Calculated properties

According to GGA-PBEsol, calcite-type cadmium carbonate has a cell volume per atom of 11.5 Å3/atom. In the lab, it shows a volume of 11.39 Å³/atom (diffraction).
At the r²SCAN+rVV10 level, In4Se3S [R3m] shows a cell volume per atom of 28.7 Å3/atom.